DFT results

| crystal | space group | system | theory | remark | result | observed |
|---|---|---|---|---|---|---|
| ordered Ba0.5Sr0.5ZnOSe | P3m1 | N substitutional on O (N_{O}), site 1c at 2/3 1/3 0.93 | r2SCAN with HSE06 band edges | - | number of unpaired electrons (q = +1) 2; number of unpaired electrons (q = 0) 1; number of unpaired electrons (q = -1) 0.00 | - |
| Pd2S3 | Cmcm | - | r2SCAN+rVV10 | - | theoretical energy band gap of an isolated layer 0.53 eV; theoretical smallest direct gap of the isolated layer 0.84 eV | - |
| δ-AuSn | - | (0001) slab, Au termination above Sn | r2SCAN | - | E_vac − EF 4.66 eV | - |
| HfO2 | Pca21 | Hf vacancy, in the growth that favours it most | r2SCAN with HSE06 band edges | - | formation energy E_f of the defect with charge -4 for a Fermi level at the top of the valence band 13.77 eV | - |
| RbNaS | P4/nmm | Na-on-Rb antisite defect (Na_{Rb}), in the growth that favours it most | r2SCAN+rVV10 with HSE06 band edges | - | formation energy E_f of the defect with charge +2 for a Fermi level at the top of the valence band 0.76 eV; formation energy E_f of the defect with charge +1 for a Fermi level at the top of the valence band 0.11 eV; formation energy E_f of the defect with charge 0 for a Fermi level at the top of the valence band 0.47 eV | - |
| CaB4O7 | Pmn21 | O vacancy, site 2a at 0 0.78 0.6 | r2SCAN with HSE06 band edges | - | full width at half maximum of the emission band at room temperature for hole capture at charge +1 1.18 eV | - |
| Ti3GeO8 | C222 | Sb substitutional on Ge (Sb_{Ge}), in the growth that favours it most | r2SCAN with HSE06 band edges | further charges may be stable | ΔHf (EF = E_VBM + Eg/2) -0.99 eV | - |
| Ruddlesden–Popper Sr4Ru3O10 | Cmce | (001) slab, 3 O termination above Sr4Ru3O4 | r2SCAN | - | E_surf 1.23 J m⁻² | - |
| NH4BePO4 | Pna21 | (010) slab, H termination above O, H and N, from the bulk band edges | r2SCAN | - | VBM depth below vacuum 6.71 eV | - |
| Nb3Cr3N | Fd-3m | dilute Ir impurity | r2SCAN | it replaces Cr | solution energy at the solubility limit 0.49 eV; solute-induced volume change 5.7 Å³ per solute atom | - |
| B20 PdAl | - | (110) slab, Pd termination above PdAl | r2SCAN | - | E_vac − EF 4.49 eV | - |
| Mg2Ge3O8 | C2/m | interstitial H (H_{i}) | r2SCAN with HSE06 band edges | further charges may be stable | number of unpaired electrons (q = +1) 0.00; number of unpaired electrons (q = 0) 1 | - |
| monoclinic CsSnCl3 | P21/c | (011) surface, ending in Cl over Cl and 2 Cs, from the bulk band edges | HSE06 | - | electron affinity χ 2.55 eV | CsSnCl3 (Pm-3m): electron affinity = 3.47 eV (film, IPES aligned with DFT DOS) |
| ZrGa2 | Cmmm | (110) slab, Ga termination above Zr and, on the other side, Ga termination above Ga and Zr | r2SCAN | - | averaged surface energy E_surf 1.61 J m⁻²; isotropic part of the mean tensile surface stress 2.7 N/m | - |
| Cu12Sb3AsS16 | Amm2 | (100) slab, CuSbS2 termination above S, 2 Cu, S, CuSbS2 and S | r2SCAN | - | E_vac − EF 5.35 eV | - |
| CaAgO2 | Cmme | (110) slab, half a plane of CaAg termination above 2 O | r2SCAN | - | shift of the outer Ag atoms toward the vacuum, relative to the slab midplane -0.58 Å; shift of the outer Ca atoms toward the vacuum, relative to the slab midplane -0.34 Å | - |